Simulation summary

When NbSb2 [C2/m] (+1.6% biaxial strain in the (010) plane, other dimensions held) is calculated with GGA-PBEsol (remark: doubtful), the average DOS within approximately ±0.2 eV of the Fermi level is 0.170 states/eV per atom.
In experiments on unstrained AlSb (F-43m), the volume is 28.86 Å³/atom (diffraction). We ran GGA-PBEsol on AlSb [F-43m] (-1.2% biaxial strain in the (111) plane) and found that its mean atomic volume is 29 Å^3/atom.
When InAlSb₂ [P3m1, No. 156] is calculated with r²SCAN, the second-order elastic constant C13 is 23.92 GPa, the second-order elastic constant C33 is 104.5 GPa, the second-order elastic constant C44 is 21.46 GPa, the VRH Poisson's ratio is 0.271, the Vickers hardness (empirical model) is 4.012 GPa and the longitudinal sound velocity v_l (polycrystalline) is 4.131 km/s.
In the lab, unstrained ZnO (zinc blende, F-43m) shows a band gap of 3.27 eV. When ZnO [F-43m] (-3% biaxial strain in the (110) plane) is calculated with PBE0@PBE, the computed band gap E_g is 3.2 eV.
We ran GGA-PBEsol on HfGeSi₂O₈ [Pmmm, No. 47] and found that its K_0 is 249 GPa.
We ran GGA-PBE on BaSrF4 [P4/mmm] (remark: without LO-TO splitting) and found that its maximum zone-center phonon frequency (no LO-TO splitting) is 326 cm⁻¹.
We ran r²SCAN on Y₂CoO₄ [Cmce, No. 64] and found that its net magnetic moment μ is 0.0 μ_B/atom.
When AlBNP [P-6m2, No. 187] (-0.8% biaxial strain in the (0001) plane) is calculated with PBE+D3(BJ) (remark: without LO-TO splitting), the maximum zone-center phonon frequency (no LO-TO splitting) is 1052 cm⁻¹.
We ran PET-OMAD-S (machine-learned potential) on InGaSe2 [I222] (remark: without LO-TO splitting) and found that its maximum zone-center phonon frequency (no LO-TO splitting) is 248 cm⁻¹.
We ran GGA-PBEsol on AsGa₂Al₃N₆ [Cm, No. 8] (remark: doubtful: the cell's symmetry or starting geometry may have kept it from a lower structure) and found that its ΔH_f is -0.8 eV/atom.
We ran HSE06@PBE on Ga₂SeS [P6₃mc, No. 186] (-1% biaxial strain in the (0001) plane) and found that its computed E_g (direct) is 2.381 eV.
We ran GGA-PBEsol on a sheet of LiBiBr₄ (+1% biaxial strain in its plane) and found that its electron effective mass m* is 0.39 m_e.
We ran PET-OMat-S (machine-learned potential) on Hf2ZrCN2 [P-3m1] and found that its ΔH_f is -1.6 eV/atom.
When HfO2 [P42/nmc] (+3% biaxial strain in the (110) plane, other dimensions held) is calculated with revPBE, the strain energy per atom is 22.46 meV per atom and the average in-plane stress (tensile positive) is 9.825 GPa.
When Sc₅Al₂N₇ [C2/m, No. 12] is calculated with PET-OMAD-S (machine-learned potential), the ΔH_f is -1.8 eV/atom.
In experiments on Ag (Fm-3m), the volume is 16.87 Å³/atom (diffraction). We ran optB88-vdW on Ag [Im-3m, No. 229] and found that its mean atomic volume is 18 Å^3/atom.
When Sn₃Ge₂C [P3m1, No. 156] (-3.6% biaxial strain in the (0001) plane, other dimensions held) is calculated with optB88-vdW, the average DOS within approximately ±0.2 eV of the Fermi level is 0.299 states/eV per atom, the strain energy per atom is 26.35 meV per atom and the average in-plane stress (tensile positive) is -5.263 GPa.
When Co9Pd5 [P3m1] is calculated with r²SCAN, the average DOS within approximately ±0.4 eV of the Fermi level is 0.764 states/eV per atom, the spin polarisation in the vicinity of the Fermi level is -63.51 % and the largest atomic spin magnetic moment is 2.106 μ_B.
When MgCd₄ZnS₆ [P3m1, No. 156] (+1.2% biaxial strain in the (10-10) plane) is calculated with PET-MAD-S 1.6 (machine-learned potential), the mean atomic volume is 24 Å^3/atom.
When InAlPSb [P-4m2, No. 115] (-1% uniaxial strain along [100]) is calculated with GGA-PBEsol, the lowest zone-center optical phonon frequency (negative if imaginary) is 44.81 cm⁻¹.
We ran BLYP on Y₂AlGaO₆ [R3, No. 146] and found that its computed E_g (direct) is 3.593 eV.
We ran GGA-PBE on Ru2CuNi [Pmmm] (-1.5% biaxial strain in the (001) plane) and found that its average DOS within approximately ±0.2 eV of the Fermi level is 1.198 states/eV per atom and its mean Fermi speed is 3.218 10⁵ m/s.
We ran GFN1-xTB (tight binding) on GeSn₅ [P3m1, No. 156] (-1.5% uniaxial strain along [0001]) and found that its strain energy per atom is 1.271 meV per atom and its uniaxial stress (tension positive) is -0.675 GPa.
We ran PET-MAD-S 1.6 (machine-learned potential) on Ge5Si3 [P3m1] (+3.6% uniaxial strain along [1-100]) (remark: without LO-TO splitting) and found that its maximum zone-center phonon frequency (no LO-TO splitting) is 472 cm⁻¹.